Computed values

Formula  Space group  System  experiment  Method  Volume [Å³ per atom]
LaSi$_{4}$C$_{4}$  P-6m2  -  -  N12  17.8
cubic barium silicide  -  at 4.5 GPa  BaSi2 (P-3m1) at ambient pressure: volume = 25.20 Å³/atom (diffraction)  PET-OMat-S (machine-learned potential)  24.0
InAl$_{3}$As$_{4}$  Pmm2  -  -  GFN1-xTB (tight binding)  22.6
TlSeS  P2$_{1}$/c  at 3 GPa  -  rev-vdW-DF2  25.0